According to r2SCAN, La2Mg17Ru4 (I-42m) has a field gradient Vzz (La) of 35.7 ×10²¹ V/m², a field gradient's asymmetry (La) of 0.42, a quadrupole coupling size (La) of 178 MHz, a highest NQR line (La) of 37.5 MHz, a field gradient Vzz (Ru) of 13.0 ×10²¹ V/m² and a field gradient's asymmetry (Ru) of 0.04.
According to r2SCAN, YSb3O9 (Cmcm) has a field gradient Vzz (Y) of -16.3 ×10²¹ V/m² and a field gradient's asymmetry (Y) of 0.82.
At the r2SCAN level, PbRu(PO4)2 (C2/m) shows a field gradient Vzz (P) of -2.84 ×10²¹ V/m² and a field gradient's asymmetry (P) of 0.15.
According to r2SCAN, BaTiO3 (P2_1/m, No. 11) has a field gradient Vzz (Ba) of -14.4 ×10²¹ V/m², a field gradient's asymmetry (Ba) of 0.25, a quadrupole coupling size (Ba) of 82.4 MHz, a highest NQR line (Ba) of 41.6 MHz, a field gradient Vzz (Ti) of 3.14 ×10²¹ V/m² and a field gradient's asymmetry (Ti) of 0.44. Experiment gives BaTiO3 (P4mm) a quadrupole coupling of 2.8 MHz (for Ba, for ¹³⁷Ba, at room temperature).
At the r2SCAN+rVV10 level, Cs3Y3ThTe8 (R-3m, No. 166) shows a field gradient Vzz (Cs) of -8.96 ×10²¹ V/m², a field gradient's asymmetry (Cs) of 0.59, a quadrupole coupling size (Cs) of 0.743 MHz, a highest NQR line (Cs) of 0.153 MHz, a field gradient Vzz (Y) of -0.26 ×10²¹ V/m² and a field gradient's asymmetry (Y) of 0.86.
At the r2SCAN level, Hf2CrAl (P4/mmm) shows a field gradient Vzz (Hf) of 2.78 ×10²¹ V/m², a field gradient's asymmetry (Hf) of 0.00, a quadrupole coupling size (Hf) of 226 MHz, a highest NQR line (Hf) of 48.5 MHz, a field gradient Vzz (Cr) of 3.97 ×10²¹ V/m² and a field gradient's asymmetry (Cr) of 0.00.
At the r2SCAN+U level, KNiGa2(PO4)3·2H2O (C2/c) shows a field gradient Vzz (K) of 1.91 ×10²¹ V/m², a field gradient's asymmetry (K) of 0.32, a quadrupole coupling size (K) of 2.79 MHz, a highest NQR line (K) of 1.42 MHz, a field gradient Vzz (Ni) of 1.27 ×10²¹ V/m² and a field gradient's asymmetry (Ni) of 0.51.
At the r2SCAN level, CrRh2Al8 (Immm) shows a field gradient Vzz (Cr) of -2.46 ×10²¹ V/m², a field gradient's asymmetry (Cr) of 0.33, a quadrupole coupling size (Cr) of 8.94 MHz, a highest NQR line (Cr) of 4.55 MHz, a field gradient Vzz (Rh) of -6.44 ×10²¹ V/m² and a field gradient's asymmetry (Rh) of 0.68.